DFT results

Formula, Symmetry, Theory, Atomic volume [Å3/atom], lab value
Tl2PtBr4, P4/mmm, rev-vdW-DF2, 33.9, -
LiAcSb2Se, P4/nmm, r2SCAN+rVV10, 26.6, -
TiTaH4, Pmmn, DFT (r2SCAN), 7.4, -
ZnBe2I4Br2, Ibam, rev-vdW-DF2, 33.4, -
lakargiite (calcium zirconate), -, DFT (r2SCAN), 12.9, volume = 12.87 Å³/atom (diffraction)
TiTcH, P4/mmm, DFT (r2SCAN), 10.9, -
Th3ScSi6, P6/mmm, DFT (r2SCAN), 22.4, -
Sn2AsI2, P-3m1, r2SCAN+rVV10, 32.2, -
Rb2MoSe4, P21/m, r2SCAN+rVV10, 32.9, -
PtIn10, P4/mmm, DFT (r2SCAN), 25.2, -
CaC2-type lutetium dicarbide, I4/mmm, DFT (r2SCAN), 12.7, -
LiAl, Pm-3m, DFT-PBEsol, 15.2, -
Ca2ZrTiO6, R3, DFT (r2SCAN), 12.9, -
Ni3InPbS2, R-3m, DFT-PBEsol, 16.5, -
AcTaO4, P21/c, DFT (r2SCAN), 14.3, -
Li2BaGeS4, I-42m, r2SCAN+rVV10, 22.2, -
LuAu3, Pmmn, DFT (r2SCAN), 19.0, -
C15 SrPt2, -, DFT (r2SCAN), 19.9, -
Zr2GaSb3, P-4m2, DFT (r2SCAN), 22.6, -
SiB2O5, P1, r2SCAN+rVV10, 12.8, -
LaCoGe3, I4mm, DFT (r2SCAN), 18.6, volume = 18.67 Å³/atom (diffraction)
ZnCl2, I-42d, r2SCAN+rVV10, 24.0, ZnCl2 (P21/c): volume = 25.33 Å³/atom (diffraction)
K2NbVO6, Amm2, DFT (r2SCAN), 12.8, -
NaLi5Sb2, R-3m, DFT (r2SCAN), 18.7, -
PaNSe, P4/nmm, r2SCAN+rVV10, 17.5, -
KAlTiO4, P63, DFT (r2SCAN), 16.2, -
Cu2ZrBr3Cl3, R3, r2SCAN+D4, 25.2, -
NaLiSn, P63/mmc, r2SCAN+rVV10, 22.2, -
GaAl4Sb5O20, I41md, DFT (r2SCAN), 10.3, -
SrPtAs2, Cmcm, r2SCAN+rVV10, 23.1, -
AgYTe2, P3m1, r2SCAN+rVV10, 31.3, -
CsBiBr2F2, P4/mmm, DFT (r2SCAN), 32.9, -